Zr₂NiSi in P2₁/m, monoclinic / HSE06 / volume 17 Å³/atom
GeTe3 in P4/mmm / PBEsol / elastic stiffness coefficient c44 3.18 GPa / polycrystalline Poisson's ratio ν (Hill average) 0.377
Sc₃Se₂O₂ in C2/m, monoclinic / N12 / ΔEf -2.2 eV per atom
YLi₅F₈ in I4̄m2, tetragonal / HSE06 / volume 10 Å³/atom
LiAgGa₂Te₄ in I4̄2m, tetragonal / PBEsol / elastic stiffness coefficient c13 30.62 GPa / elastic stiffness coefficient c33 53.42 GPa / elastic stiffness coefficient c44 16.84 GPa / polycrystalline Poisson's ratio ν (Hill average) 0.330 / longitudinal sound speed in the polycrystalline material 3.288 km s⁻¹ / transverse elastic wave velocity in the polycrystal 1.657 km s⁻¹
HfPb₂GeO₈ in Cmm2, orthorhombic, cell parameters taken from HfSn₂GeO₈ / HSEsol / computed energy gap 2.5 eV
Cd4Zn2SeS3Te2 in C2, -3% biaxial strain in the (001) plane / PBEsol / volume 25 Å³/atom
HfZnNiAl in F-43m / PBEsol (remark: doubtful: two programs disagree under PBEsol) / λe-ph 0.498
SrYPtGa in Amm2 / LDA / computed energy gap 0.0 eV
LiLuPdSn in F4̄3m, cubic, cell parameters taken from LiLuNiSn / MACE-MPA-0 (machine-learned potential) (remark: without LO-TO splitting) / highest Γ-point phonon frequency 420 1/cm
LiTiRhSn in F4̄3m, cubic / PET-OMAD-S+D3(BJ) (machine-learned potential) / Hill shear modulus 62.24 GPa / E_Hill 163.4 GPa / elastic stiffness coefficient c11 194.2 GPa / elastic stiffness coefficient c12 121.2 GPa / elastic stiffness coefficient c44 88.97 GPa / polycrystalline Poisson's ratio ν (Hill average) 0.313
Lu₂RuAgC in P4/mmm, tetragonal, cell parameters taken from La₂RuAgC / vdW-DF2 / density of states N(E) averaged over approximately EF ± 0.2 eV 0.585 states/eV per atom
CaThI₄Br₂ in C2, monoclinic / HSE06+D3(BJ) / volume 39 Å³/atom
Mg₃BN₃ in P4/mmm, tetragonal / PET-OMat-S (machine-learned potential) / frequency of the lowest Γ-point optical mode (negative values denote imaginary frequencies) 147.2 1/cm / orientation-averaged phonon thermal conductivity at 300 K 13.06 W m⁻¹ K⁻¹ / lattice thermal conductivity κ⊥ (normal to c) at 300 K 15.45 W m⁻¹ K⁻¹ / c-axis lattice thermal conductivity at 300 K 8.266 W m⁻¹ K⁻¹ / isotropic average of the lattice thermal conductivity tensor at 300 K in the absence of isotopic disorder 13.42 W m⁻¹ K⁻¹
Cd₃Cu in Pmm2, orthorhombic / HSE06 / volume 19 Å³/atom
PdSe₂Br₆ in P1̄, triclinic, external pressure of 4 GPa / M06-2X / computed energy gap 4.3 eV
Pd4Zn2CdSn in P4/mmm / PET-OMAD-S (machine-learned potential) (remark: doubtful: it relaxed to a cell whose proportions differ from the given one's by over 8%) / ΔEf -0.5 eV per atom
MgHg2Zn3Te6 in P3m1 / r2SCAN / me* 0.08 m0
YScIn2N4 in P4/mmm / PET-OMAD-S (machine-learned potential) / volume 13 Å³/atom
Mg₂Ge₂As₃P in C2, monoclinic / DD-RSH-CAM / computed energy gap 1.8 eV
ScCu₂GaO₄ in P3̄m1, trigonal, biaxial ε∥ = +0.75%, (0001) plane / PET-OMat-S (machine-learned potential) / volume 12 Å³/atom
GeBi₄Te₇ in P3̄m1, trigonal, -0.8% [112̄0] uniaxial strain / DD-r²SCANH / computed minimum direct energy gap 0.915 eV [expt.: unstrained GeBi4Te7 (layered, alternating Bi2Te3 quintuple and GeBi2Te4 septuple layers, PbBi4Te7 type, P-3m1): band gap = 0.17 eV (single crystal, 23 K, ARPES)]
V₅Al in Cmmm, orthorhombic / PBEsol / frequency of the lowest Γ-point optical mode (negative values denote imaginary frequencies) 146.2 1/cm / λe-ph 0.767 / conduction-electron mean free path at 300 K 2.013 nm
KTl₂InF₄ in Pm, monoclinic / LC-ωPBE (remark: doubtful: the run may have ended in a false, metastable or unconverged electronic or spin state) / computed energy gap 8.9 eV